At the DFT-LDA level, fcc Rh (under 6 GPa) shows a volume of 13 Å³ per atom. Experimentally, Rh (Fm-3m) at ambient pressure has a volume of 13.75 Å³/atom (diffraction). At the DFT (PBEsol) level, BrPbS2Sb in C2/m, no. 12 (+2% strain applied along the [100] axis) shows a volume of 28 Å³ per atom. At the rVV10 level, W4SeTe7 in P3m1 shows a volume of 26 Å³ per atom. At the DFT (PBEsol) level, Ge3Sn in P3m1, no. 156 shows a volume of 26 Å³ per atom. According to PET-MAD-S 1.6 (machine-learned potential), HgS2Zn in P3m1, no. 156 (+0.8% strain applied along the [0001] axis) has a volume of 23 Å³ per atom. At the MACE-MPA-0 (machine-learned potential) level, FeVO4 in F222 shows a volume of 12 Å³ per atom. When FeVO4 (Cmcm) is measured, the volume is 11.86 Å³/atom (diffraction). At the PBE+D3(BJ) level, Janus SSeSn in P3m1, no. 156 (under 1 GPa) shows a volume of 23 Å³ per atom. At the DFT (PBEsol) level, fcc Ir shows a volume of 14 Å³ per atom. In the lab, it shows a volume of 14.15 Å³/atom (diffraction). At the DFT (PBE) level, Zn2SnSiO6 in R3 (+2.4% biaxial strain in the (0001) plane) shows a volume of 11 Å³ per atom. According to SevenNet-l3i5 (machine-learned potential), Ga3AlN4 in Cm (-2% biaxial strain in the (010) plane) has a volume of 11 Å³ per atom. At the DFT (PBEsol) level, CaCr4S8 in R-3m, no. 166 (ferromagnetic (10-10) sheets with alternating magnetization) shows a volume of 19 Å³ per atom. At the PET-OMAD-S (machine-learned potential) level, Cd5HgS2Se4 in P3m1, no. 156 shows a volume of 27 Å³ per atom.